HfTi3O8 in Immm | GGA-PBEsol (remark: doubtful) | electron effective mass: 0.99 electron masses
SnNaF₂Cl in P2₁/m | r2SCAN meta-GGA | electron effective mass: 0.79 electron masses
NiTi in P4/nmm | MS0 | volume: 13 Å³ per atom; vs measured: NiTi (P21/m): volume = 13.68 Å³/atom (diffraction)
HgZnSSe in P2/m | r2SCAN meta-GGA | mean distance from the Hg site to its 6 nearest neighbours: 2.720 Å